Computed values

Q: What does MACE-MPA-0 (machine-learned potential) give for the (100) surface of TiW [P21/m] (10.9 Å film)?
A: The surface energy is 2.42 J/m2.

Q: What does r²SCAN give for a neutral Sb vacancy (site 2 of 2) in Mg3 P4 Sb2 [P4̄3m, cubic] (calculated in a cell of 36 atoms)?
A: The mean outward shift of the defect site's first shell of neighbours is 0.232 Å and the largest shift of a host atom is 0.232 Å.

Q: What does GGA-PBE give for AuIn [P4/mmm]?
A: The formation energy is -0.13 eV/atom.
In experiments on AuIn (phase not stated), the formation enthalpy is -10.8 kcal/mol (298.15 K).

Q: What does vdW-DF-C09 give for neutral W on the Mo site in ordered W₀.₅Mo₀.₅Se₂ [P6̄m2, hexagonal] (calculated in a cell of 24 atoms)?
A: The calculated widest gap near the Fermi level is 0.818 eV and the calculated gap between filled and empty levels is 0.818 eV.
Experiment gives W0.5Mo0.5Se2 (monolayer, P63/mmc) an optical gap of 1.57 eV (monolayer, 300 K, photoluminescence).